When Li2GeO3 (Cmc21, No. 36) (geometry: r2SCAN-rVV10) is calculated with DFT (r2SCAN), the ε∞ is 2.87.
We ran rev-vdW-DF2 on hexagonal CrSi2 and found that its V/N is 11.8 Å³/atom. As measured, it has a volume of 12.02 Å³/atom (diffraction).
We ran AM05 on GaPd2 (Pnma, No. 62) and found that its V/N is 14.3 Å³/atom. When GaPd2 (Pnma) is measured, the volume is 14.43 Å³/atom (295 K, diffraction).
We ran DFT-PBEsol on PrAlO3 (R-3c) and found that its c33 is 396 GPa, its c44 is 125 GPa and its c66 is 106 GPa.
We ran BEEF-vdW on AlCaSiN3 (Cc, No. 9) and found that its E_form is -1.29 eV atom⁻¹.
When La5Si3 (I4/mcm) is calculated with MS2, the magnetic moment is 0.00 μB/atom.
We ran RPBE on InGdBa2Te5 (Cmc21, No. 36) (remark: in its own antiferromagnetic order) and found that its magnetic moment is 0.00 μB/atom.
We ran DFT (LDA) on BaZnF4 (Cmc21) and found that its lattice constant a is 4.131 Å, its b is 14.167 Å and its c is 5.697 Å. Experimentally, BaZnF4 (Cmc21) has a = 4.204, b = 14.573, c = 5.848 Å (290 K, diffraction, on the paper's own axes).
When MnPS3 (C2/m) is calculated with OFR2, the m_spin(Mn) is 4.20 μB. Experimentally, MnPS3 (C2/m) has an ordered moment of 4.43 μB (monoclinic layered, antiferromagnetic, for Mn, neutron powder diffraction).
When C15 LaRh2 (Fd-3m) is calculated with B3LYP, the V/N is 19.5 Å³/atom. Experiment gives it a volume of 18.49 Å³/atom (diffraction).
When alpha-MnS (Fm-3m) is calculated with optB88-vdW (remark: in its own antiferromagnetic order), the magnetic moment is 0.00 μB/atom.
When SnAu2K2S4 (P-1, No. 2) is calculated with optB88-vdW, the lattice constant a is 7.261 Å, the b is 8.204 Å, the c is 9.204 Å, the unit cell angle ∠(b, c) is 72.15 °, the lattice angle β is 82.91 ° and the unit-cell parameter γ is 69.12 °.